Simulation summary

L10 PtCo
functional: PBEsol
lattice constant a: 2.659 Å
lattice constant c: 3.657 Å
density: 16.32 g/cm³
mean distance to the nearest neighbour: 2.622 Å
mean distance from Co to its 12 nearest neighbours: 2.635 Å
experimental value: a = 2.691, c = 3.684 Å (diffraction); PtCo (phase not stated): density 15.74 g/cm³ (annealed, partially ordered)

TlNiFeS2 [I-4m2]
functional: PBEsol
remark: not the ground state
lattice constant a: 3.691 Å
lattice constant c: 12.73 Å
density: 7.334 g/cm³
mean distance to the nearest neighbour: 2.421 Å
mean distance from S to its 4 nearest neighbours: 2.208 Å

WTaS2Se2 [P-6m2]
functional: PBE+D3(BJ)
lattice constant a: 3.281 Å
lattice constant c: 12.40 Å

GaAlIn2As3Sb [Pmm2]
functional: PBEsol
lattice constant a: 4.237 Å
lattice constant b: 8.440 Å
lattice constant c: 5.997 Å

Ta2HfC3 [I4/mmm], B_C center (next to 4 Hf and 2 Ta), 1 in 15
functional: PBEsol
lattice constant a: 3.183 Å
lattice constant c: 13.47 Å
mean distance from the doped site to its 6 nearest neighbours: 2.268 Å
change in volume per atom: 0.583 %

AlBa3As3 [Cmce], Cs_Ba center (7-fold site), 1 in 12
functional: PBEsol
lattice constant a: 19.81 Å
lattice constant b: 6.827 Å
lattice constant c: 13.26 Å
mean distance from the doped site to its 7 nearest neighbours: 3.511 Å
change in volume per atom: 0.965 %

Hf2N2IBr, S substituting for Br in a sheet, 1 in 4
functional: PBE
lattice constant a: 3.641 Å
height between the outermost atoms: 6.924 Å
mean distance from the doped site to its 6 nearest neighbours: 2.813 Å
change in area per atom: -1.463 %

Nb2LiNaO6 [R3], Ta_Nb center (site 1 of 2), 1 in 8
functional: PBE
lattice constant a: 5.392 Å
lattice constant c: 13.98 Å
mean distance from the doped site to its 3 nearest neighbours: 1.917 Å
change in volume per atom: -0.174 %

VNbTaN3 [P-6], S_N center, 5.56% S
functional: PBEsol
lattice constant a: 5.126 Å
lattice constant c: 2.829 Å
mean distance from the doped site to its 5 nearest neighbours: 2.279 Å
change in volume per atom: 2.844 %

ZnSr2N2 [I4/mmm], Y_Sr center, 1 in 10
functional: r2SCAN
lattice constant a: 3.818 Å
lattice constant c: 12.74 Å
mean distance from the doped site to its 5 nearest neighbours: 2.486 Å
change in volume per atom: -2.598 %

SnSi5C4Ge2 [P3m1], Ga substituting for Si (site 4 of 5), 1 in 15
functional: PBEsol
lattice constant a: 3.360 Å
lattice constant c: 17.47 Å
mean distance from the doped site to its 4 nearest neighbours: 2.128 Å
change in volume per atom: 0.546 %

SnZnLi2O4 [C2/m], Mg_Li center, 12.5% Mg
functional: PBE
lattice constant a: 10.18 Å
lattice constant b: 3.149 Å
lattice constant c: 5.372 Å
mean distance from the doped site to its 6 nearest neighbours: 2.163 Å
change in volume per atom: 2.171 %

HInO2 [Pmn21]
functional: PBE
lattice constant a: 3.336 Å
lattice constant b: 4.651 Å
lattice constant c: 5.373 Å
density: 5.889 g/cm³
mean distance to the nearest neighbour: 1.447 Å
shortest distance between two atoms: 1.032 Å
experimental value: a = 3.27, b = 4.56, c = 5.26 Å (diffraction, on the paper's own axes), density 6.25 g/cm³ (X-ray density)

In7GaN8 [P3m1]
functional: PBEsol
lattice constant a: 3.494 Å
lattice constant c: 22.68 Å

WV2Ge6 [C222]
functional: PBE
lattice constant a: 4.852 Å
lattice constant b: 8.397 Å
lattice constant c: 6.649 Å
density: 8.845 g/cm³
mean distance to the nearest neighbour: 2.606 Å
shortest distance between two atoms: 2.593 Å

MoTiN2 [P-6m2], O_N center, 1 in 18
functional: LDA
lattice constant a: 2.826 Å
lattice constant c: 5.494 Å
mean distance from the doped site to its 6 nearest neighbours: 2.150 Å
change in volume per atom: 0.066 %

1T-TiSe2 [P-3m1]
functional: PBE+D3(BJ)
lattice constant a: 3.481 Å
lattice constant c: 5.861 Å
density: 5.556 g/cm³
mean distance to the nearest neighbour: 2.541 Å
mean spacing of the layers: 5.861 Å
experimental value: a = 3.537, c = 6.007 Å (1T, powder), density 5.26 g/cm³ (hexagonal)

ZnHg2Te3 [Imm2], Bi_Te center (next to 2 Hg and 2 Zn), 16.7% Bi
functional: PBE
lattice constant a: 4.620 Å
lattice constant b: 13.85 Å
lattice constant c: 6.488 Å
mean distance from the doped site to its 4 nearest neighbours: 2.809 Å
change in volume per atom: 1.068 %

Cr4TaHfN6 [P3m1], Ru_Cr center (site 2 of 4), 8.33% Ru
functional: PBE
remark: not the ground state
lattice constant a: 2.944 Å
lattice constant c: 15.71 Å
mean distance from the doped site to its 8 nearest neighbours: 2.233 Å
change in volume per atom: 0.750 %

SnMg2SiO6 [R3], Au_Mg center (site 1 of 2), 1 in 8
functional: PBEsol
lattice constant a: 5.072 Å
lattice constant c: 13.78 Å
mean distance from the doped site to its 6 nearest neighbours: 2.277 Å
change in volume per atom: 2.157 %

CuPt-ordered Ga2PAs, Sn_Ga center (next to 3 As and 1 P), 1 in 14
functional: PBE
lattice constant a: 4.013 Å
lattice constant c: 19.71 Å
mean distance from the doped site to its 4 nearest neighbours: 2.607 Å
change in volume per atom: 2.985 %

NiCoGeSi [Pmn21]
functional: PBEsol
lattice constant a: 3.209 Å
lattice constant b: 5.267 Å
lattice constant c: 5.783 Å
density: 7.419 g/cm³
mean distance to the nearest neighbour: 2.283 Å
shortest distance between two atoms: 2.263 Å

Sn2Si2CGe3 [R3m]
functional: PBEsol
lattice constant a: 3.917 Å
lattice constant c: 38.88 Å

zirconium dichloride (ZrCl2), atomically thin sheet
functional: PBEsol
lattice constant a: 3.360 Å
mean distance to the nearest neighbour: 2.575 Å
height between the outermost atoms: 3.385 Å
mean distance from Cl to its 3 nearest neighbours: 2.575 Å

CoAgAl2 [P4/mmm], Sn substituting for Al, 1 in 16
functional: r2SCAN
lattice constant a: 2.888 Å
lattice constant c: 6.745 Å
mean distance from the doped site to its 4 nearest neighbours: 2.581 Å
change in volume per atom: 2.021 %

AgAlSSe [Cc], Si substituting for Al, 12.5% Si
functional: PBE
lattice constant a: 8.309 Å
lattice constant b: 8.363 Å
lattice constant c: 6.754 Å
mean distance from the doped site to its 4 nearest neighbours: 2.372 Å
change in volume per atom: 0.578 %

ditantalum silicide (Ta2Si) [Ibam], As_Si center, under -1% of biaxial strain in the (100) plane, 1 in 8
functional: LDA
lattice constant a: 6.032 Å
lattice constant b: 6.164 Å
lattice constant c: 4.959 Å
mean distance from the doped site to its 10 nearest neighbours: 2.602 Å
change in volume per atom: 0.189 %

Li [Im-3m], Y substituting for Li, 1 in 54
functional: PBE
lattice constant a: 3.444 Å
mean distance from the doped site to its 8 nearest neighbours: 3.193 Å
change in volume per atom: 1.085 %

AlF3 [Pm-3m], Mg substituting for Al, 1 in 8
functional: PBE
lattice constant a: 3.685 Å
mean distance from the doped site to its 6 nearest neighbours: 1.941 Å
change in volume per atom: 2.989 %

Al3As2Sb [I-4m2], S_Sb center, 1 in 5
functional: PBE
lattice constant a: 4.118 Å
lattice constant c: 17.66 Å
mean distance from the doped site to its 4 nearest neighbours: 2.470 Å
change in volume per atom: -2.610 %

HfLa2BaO6 [P21/c]
functional: PBEsol
lattice constant a: 5.852 Å
lattice constant b: 6.343 Å
lattice constant c: 10.44 Å
density: 7.079 g/cm³
mean distance to the nearest neighbour: 2.185 Å
β of the conventional cell: 123.4 °

C15 Ir2Y [Fd-3m], Cu_Ir center, 1 in 16
functional: r2SCAN
lattice constant a: 7.533 Å
mean distance from the doped site to its 6 nearest neighbours: 2.633 Å
change in volume per atom: -0.625 %